Computed values

* Pt5Ni3Ge2Si6 (space group No. 6), ε_[100] = +0.75%, uniaxial: AM05 theoretical Eg 0.0 eV
* Ca3SnI8 (space group P3m1), +1% biaxial strain in the (0001) plane: DFT (LDA) theoretical Eg 2.0 eV
* Li3RuNi3O8 (space group No. 166): r2SCAN+rVV10 theoretical Eg 0.0 eV
* ordered Cd0.25Zn0.75O (space group No. 6): DFT (LDA) theoretical Eg 0.2 eV; vs experimental value: Cd0.25Zn0.75O (alloy, P63mc): band gap = 2.46 eV (film, near-band-edge luminescence)
* Sb2WO6 (space group No. 41), (010) in-plane biaxial strain of +3%: HSE06@PBE theoretical Eg 2.8 eV; vs experimental value: Sb2WO6 (P-1): band gap = 2.38 eV (nanostructure, UV-vis absorption edge of a suspension)
* ZrWVC3 (space group No. 156): DFT-r2SCAN theoretical Eg 0.0 eV
* HfSnO4 (space group No. 115): DFT-PBEsol theoretical Eg 1.7 eV
* cristobalite-type BPO4 (space group I-4), -3% biaxial strain in the (001) plane, other dimensions held: GLLB-SC theoretical Eg 11.6 eV
* aluminium antimonide (AlSb), (001) in-plane biaxial strain of +1.5%: PBE+D3 theoretical Eg 1.0 eV; vs experimental value: unstrained AlSb (zincblende, F-43m): band gap = 1.6 eV (0 K)
* ordered HfGe0.5Si0.5O4 (space group No. 6): HSE06@PBE theoretical Eg 4.5 eV
* SiO2 (space group P6222), +2% biaxial strain in the (11-20) plane: DFT-r2SCAN theoretical Eg 6.1 eV; vs experimental value: unstrained SiO2 (phase not stated): band gap = 9.0 eV (indirect)
* ZrSnSe4 (space group No. 115), under 4 GPa: PBE+SOC theoretical Eg 0.0 eV
* Cu2AuSb (space group No. 216): DFT (LDA) theoretical Eg 0.0 eV
* ordered In0.5Al0.5N (space group No. 156), (0001) in-plane biaxial strain of +4.5%: HSE06@PBE theoretical Eg 1.8 eV; vs experimental value: In0.5Al0.5N (alloy, wurtzite, P63mc): optical gap = 2.56 eV (film, sputtered on sapphire, degenerate n-type 10^20-10^21 cm-3, Burstein-Moss shifted)
* La2RuAlO6 (space group P4/mmm): HSEsol theoretical Eg 0.0 eV
* ScB3N4 (space group No. 187), lattice fixed to that of AlB3N4: DFT-HSE06 theoretical Eg 0.0 eV
* Ca2Ge (space group Fm-3m): DFT-PBEsol theoretical Eg 0.5 eV
* wurtzite aluminium arsenide (space group No. 186): GW (G₀W₀@PBE) theoretical Eg 2.4 eV; vs experimental value: AlAs (zincblende, F-43m): band gap = 2.15 eV (298 K)
* Sr2RuNbO6 (space group No. 87), (001) in-plane biaxial strain of +0.8%: DFT-PBE theoretical Eg 0.0 eV
* Au7Cu3 (space group No. 5), (100) in-plane biaxial strain of +3%: DFT-PBE theoretical Eg 0.0 eV
* LaNi2Ge2 (space group No. 139), ε_[001] = -1%, uniaxial: DFT (LDA) theoretical Eg 0.0 eV; vs experimental value: unstrained LaNi2Ge2 (I4/mmm): band gap = 0 eV (a metal, no gap)
* ZrSn3S8 (space group R-3m), +1.5% biaxial strain in the (0001) plane: DFT-r2SCAN theoretical Eg 1.1 eV
* Ag2CuSn (space group No. 31), under 15 GPa: DFT (LDA) theoretical Eg 0.0 eV
* Ca2Si (space group Fm-3m): DFT-HSE06 theoretical Eg 1.0 eV; vs experimental value: Ca2Si (Pnma): band gap = 0.9 eV (298 K, from conductivity slope or optical absorption edge, not stated which)